Task: estimate the GGA-PBEsol result for Ti substituting for Sc in Sc$_6$TeO$_{12}$ (R$\bar{3}$, No. 148) (on 1 of 12 sublattice sites) (remark: doubtful: the cell isn't fully relaxed).
Answer: substitution energy 1.77 eV

Task: estimate the r²SCAN result for the CoNi$_2$Cu (11$\bar{2}$0) surface (R$\bar{3}$m, No. 166) (film thickness 7.4 Å).
Answer: work function 4.30 eV

Task: estimate the r²SCAN result for a neutral Pt vacancy (site 2 of 2) in Pt$_2$Cu$_3$Al$_4$ (P2/m, No. 10) (36-atom supercell, referenced to the pure elements).
Answer: defect formation energy 2.31 eV

Q: What does GGA-PBEsol give for Sc substituting for Y (next to 2 B and 4 Se) in Y$_5$BSe$_4$ (I4/m, No. 87) (on 1 of 15 sublattice sites)?
A: The substitution energy is 0.54 eV.

Q: What does rVV10 give for a freestanding sheet of Zr$_3$TaSe$_8$ (C2/m, No. 12) (1 ML)?
A: The energy of formation is -1.04 eV/atom.

Q: What does SevenNet-l3i5 (machine-learned potential) give for Mo3WS6 (Pm)?
A: The transverse speed of sound in a polycrystal is 2.470 km/s and the elastic Debye temperature is 321.4 K.

Task: estimate the MS0 result for Pd substituting for Ni (3-fold site) in Ti4NbNi3Ge4 (Pm) (1 in 6) (remark: doubtful: it includes the strain energy of another functional's geometry).
Answer: substitution energy -0.45 eV

Task: estimate the GGA-PBEsol result for Ba$_4$AuPTeS (Pm, No. 6) (remark: doubtful: the gap is so narrow that the bands may be inverted).
Answer: hole mass (harmonic mean over directions) 0.497 m_e

Task: estimate the SevenNet-l3i5 (machine-learned potential) result for Mg$_2$AgGaSe$_4$ (I$\bar{4}$2m, No. 121).
Answer: elastic constant C44 20.72 GPa, highest zone-centre vibration of the computed cell 263.5 cm⁻¹, Poisson's ratio (Hill average) 0.349, longitudinal speed of sound in a polycrystal 3.929 km/s, transverse speed of sound in a polycrystal 1.892 km/s and elastic Debye temperature 212.4 K

Q: What does LAK give for a neutral O vacancy (site 3 of 3) in K2SrTa2O7 (I4/mmm) (24-atom cell)?
A: The net spin moment of the cell is 0.038 μB and the largest spin moment on one atom is 0.020 μB.

Q: What does r²SCAN give for Mn substituting for Rh in L12 TaRh$_3$ (on 1 of 24 sublattice sites)?
A: The density of states within about 0.4 eV of the Fermi level is 0.551 states/eV per atom, the spin polarisation near the Fermi level is 5.72 %, the net spin moment of the cell is 3.133 μB and the largest spin moment on one atom is 3.676 μB.

Task: estimate the HISS result for the ScAuIn (11$\bar{2}$0) surface (P$\bar{6}$m2, No. 187) (film thickness 11.6 Å).
Answer: work function 4.29 eV

Q: What does HSE give for Zn substituting for vanadium in B2 VRu (Pm$\bar{3}$m, No. 221) (on 1 of 16 sublattice sites)?
A: The density of states within about 0.4 eV of the Fermi level is 0.907 states/eV per atom.

Task: estimate the GGA-PBEsol result for CsHg$_2$GaTe$_4$ (I222, No. 23) (remark: without LO-TO splitting).
Answer: top optical phonon 204 cm-1

Task: estimate the GGA-PBEsol result for the Pt$_6$NiZn$_2$ (001) surface (Fmmm, No. 69) (film thickness 11.7 Å).
Answer: mean distance to the nearest neighbour 2.606 Å, distance between the film's outermost nuclei 9.862 Å and shortest distance between two atoms 2.588 Å

Q: What does r²SCAN give for the (100) surface of CsAgCdTe2 (I-4m2) (6.8 Å film)?
A: The electron affinity is 3.28 eV.

Task: estimate the DFT-LDA result for a freestanding sheet of 2H-MoSSe (P6$_3$mc, No. 186) (1 ML) (remark: doubtful).
Answer: hole mass (harmonic mean over directions) 5.549 m_e

Task: estimate the SCAN result for a neutral Te vacancy (next to 1 Ga and 5 In) in In$_2$GaTe$_2$Se (I4mm, No. 107) (30-atom supercell).
Answer: density of states within about 0.4 eV of the Fermi level 0.318 states/eV per atom

Task: estimate the HSE result for a film with its surfaces parallel to the (100) planes of Zr$_3$Ta$_2$C$_5$ (≈14-Å-thick layer, film plane {211} in the underlying cubic frame, outermost Ta exchanged for Al).
Answer: calculated band gap 0.00 eV

Q: What does SevenNet-0 (machine-learned potential) give for a neutral Pb vacancy (9-fold site) in Sr$_5$Pb$_3$F (Fmmm, No. 69) (36-atom supercell, referenced to the pure elements)?
A: The defect formation energy is 1.10 eV.

Task: estimate the HSE result for Se substituting for S (site 1 of 2) in Zn7S2Te5 (R3m) (25% Se).
Answer: calculated widest gap near the Fermi level 1.281 eV and calculated gap between filled and empty levels 1.281 eV

Q: What does BEEF-vdW give for La$_9$Ru$_4$In$_5$ (I4/mmm, No. 139)?
A: The density of states within about 0.4 eV of the Fermi level is 0.797 states/eV per atom.

Task: estimate the r²SCAN result for MgPd9Cu2 (P4/mmm).
Answer: lattice constant a 3.868 Å and lattice constant c 11.60 Å

Task: estimate the r²SCAN result for D0a NbPt$_3$.
Answer: volume 15.6 Å³/atom
Experimentally, NbPt3 (P21/m) has a volume of 15.35 Å³/atom (diffraction).